Calculated properties

cubic Fe4PtPd in #216, +2% strain applied along the [001] axis
functional: LDA
V/N: 12 A^3/atom

hexagonal Al2AgAuO4 in #187
functional: RPA@r2SCAN
enthalpy of formation: -2.2 eV atom⁻¹

CaAg2CuF8 in I-4
functional: r2SCAN
near-Fermi-level density of states (DOS, window half-width ≈ 0.4 eV): 0.279 states/eV per atom
spin polarization around the Fermi energy: 54.34 %
largest single-site spin moment (m_max): 0.660 μB

trigonal PbGeS3 in #162
functional: vdW-DF
calculated E_gap: 0.0 eV
experiment: PbGeS3 (monoclinic, P21/c): band gap 2.57 eV

orthorhombic ZrSi5Ge6 in #21
functional: r2SCAN
remark: doubtful
reciprocal of the direction-averaged inverse hole effective mass: 2.017 m0

CuBiTe in C2/c, on the lattice of AuBiTe
functional: r2SCAN+SOC
near-Fermi-level density of states (DOS, window half-width ≈ 0.4 eV): 0.181 states/eV per atom

trigonal InSiS3 in #162, +1% strain applied along the [1-100] axis
functional: HSE06+D3
V/N: 22 A^3/atom

Ni3B in I-42m, on the lattice of Fe3B
functional: SOGGA
calculated E_gap: 0.0 eV
experiment: unstrained Ni3B (Pnma): band gap 0 eV (a metal, no gap)

monoclinic PdSnS2Te in #12
functional: rev-vdW-DF2
V/N: 26 A^3/atom

cubic MgAuSb in #216, under biaxial strain of -1% in the (001) plane
functional: PBEsol
remark: without LO-TO splitting
top zone-centre optical mode: 205 1/cm

monoclinic CuFe2Se4 in #12
functional: PBEsol+DMFT
maximum dynamically screened moment of a d shell in the paramagnetic state: 0.746 μB
largest instantaneous d-shell moment m_inst: 1.856 μB
quasiparticle mass renormalisation: 1.767

trigonal Ti2Pt3S6Se4 in #156
functional: rev-vdW-DF2
near-Fermi-level density of states (DOS, window half-width ≈ 0.4 eV): 0.292 states/eV per atom

tetragonal Ag4Ge in #125
functional: r2SCAN+SOC
calculated E_gap: 0.0 eV
experiment: Ag4Ge (phase not stated): band gap 0 eV (a metal, no gap)

tetragonal NaNiTl2F6 in #139
functional: r2SCAN
largest single-site spin moment (m_max): 0.876 μB

hexagonal SrPd3Cu2 in #191
functional: r2SCAN
near-Fermi-level density of states (DOS, window half-width ≈ 0.2 eV): 0.383 states/eV per atom

orthorhombic Ga4AlP3As2 in #44
functional: PBEsol
reciprocal of the direction-averaged inverse hole effective mass: 0.298 m0
arithmetic mean of the Voigt and Reuss shear moduli: 47.59 GPa
Young's modulus (Voigt–Reuss–Hill average): 118.8 GPa
Poisson's ratio (Hill): 0.249
empirical Vickers hardness estimate: 7.186 GPa

ZrRhCuIn in F-43m
functional: PET-OMat-S (machine-learned potential)
bulk modulus B: 136 GPa

V3Co7 in C2/m
functional: r2SCAN
a-axis lattice constant: 12.75 Å
length of lattice vector b: 3.497 Å
lattice parameter c: 4.941 Å
density: 8.748 g/cm³
nearest-neighbor distance averaged over all atoms: 2.418 Å
β angle of the conventional unit cell: 103.0 degrees

triclinic C24H12B2N4S4 in #2
functional: HSE06+D3(BJ)
minimum optical phonon frequency ω_min at the Γ point (imaginary modes negative): 36.45 1/cm

tetragonal In5AlP2As4 in #99, -2% strain applied along the [110] axis
functional: HSE06
calculated E_gap: 0.0 eV

pyrochlore PbSnO3
functional: PET-MAD-S 1.6 (machine-learned potential)
V/N: 15 A^3/atom
experiment: volume 15.39 Å³/atom (diffraction)

chalcopyrite MgSiAs2 in I-42d, -4.5% biaxial strain in the (100) plane
functional: LDA
strain energy: 28.47 meV per atom
average in-plane normal stress (+ tensile, − compressive): -4.572 GPa

tetragonal Sc3Ag2 in #139
functional: HSE06
elastic tensor component C33: 115.2 GPa
elastic tensor component C44: 45.45 GPa
Poisson's ratio (Hill): 0.274
longitudinal sound speed in the polycrystalline material: 4.785 km/s
aggregate shear-wave velocity VS: 2.671 km/s
θD^el: 318.6 K

rhombohedral LiNi5 in #155, non-spin-polarized
functional: TM
near-Fermi-level density of states (DOS, window half-width ≈ 0.4 eV): 1.929 states/eV per atom

tetragonal Sr2Pt4Ga3Al in #115, +1% strain applied along the [001] axis
functional: r2SCAN
calculated E_gap: 0.0 eV

TaTi5C2 in Pm
functional: PET-OMat-S (machine-learned potential)
remark: without LO-TO splitting
top zone-centre optical mode: 685 1/cm

VTaS4 in Pnc2
functional: r2SCAN
near-Fermi-level density of states (DOS, window half-width ≈ 0.4 eV): 0.647 states/eV per atom
ΔE vs. P2/c order: 1.466 meV per atom

rhombohedral LiH3N3C3Se3Cl in #160, at a pressure of 4 GPa
functional: TASK
calculated direct gap Eg,dir: 1.806 eV

orthorhombic Ta3Ru3AgAl in #25
functional: r2SCAN
bulk modulus B: 220 GPa

tetragonal ScTiCu4Ga2 in #123
functional: PBEsol
magnetic moment per atom: 0.1 μ_B/atom

orthorhombic InGaS3 in #36
functional: r2SCAN+D3(BJ)
me*: 0.24 m0

tetragonal MnAlPb in #129
functional: PBEsol
V/N: 18 A^3/atom